Computed values

| Compound | Symmetry | Case | Theory | Remark | Result | measured |
|---|---|---|---|---|---|---|
| YTaW4 | F-43m | - | revTPSS | - | density of states N(E) averaged over approximately EF ± 0.4 eV 0.471 states/eV per atom | - |
| trigonal gadolinium lanthanum oxide (GdLaO₃) | P3m1, trigonal | (112̄0) surface, t_film = 5.7 Å | PBEsol | - | average distance from each atom to its closest neighbor 2.202 Å; slab thickness between the outermost nuclei 4.298 Å; minimum interatomic distance 2.097 Å | - |
| trigonal InGaSeTe | P3m1, trigonal | isolated sheet, N = 4 layers | r2SCAN+D3(BJ) | doubtful | CBM depth below vacuum 4.1 eV | - |
| monoclinic cadmium tantalum vanadium oxide (CdTaVO₆) | Cm, monoclinic | - | PBE0 | doubtful: it includes the strain energy of another functional's geometry | alloy formation enthalpy from the C2/m parent compounds CdV₂O₆ and CdTa₂O₆ 15.27 meV per atom | - |
| rhombohedral PbSnSTe | R3m, rhombohedral | (112̄0) surface, t_film = 6.6 Å | HSE06@PBE | - | CBM depth below vacuum 3.9 eV | - |
| chalcopyrite AgGaSe₂ | I4̄2d, tetragonal | (110) surface, t_film = 6.4 Å | HSE06@PBE | - | theoretical E_gap 2.4 eV | bulk AgGaSe2 (I-42d): band gap = 1.83 eV |
| Ge5Si | P3m1 | (11-20) surface, 4.0 Å film, hydrogen-capped | HSE06 | - | theoretical Eg^dir 2.801 eV | - |
| trigonal K₂Sb₂HfS₆ | P3̄, trigonal | (101̄0) surface, t_film = 11.7 Å | MACE-MPA-0 (machine-learned potential) | - | surface energy σ 0.3 J m⁻² | - |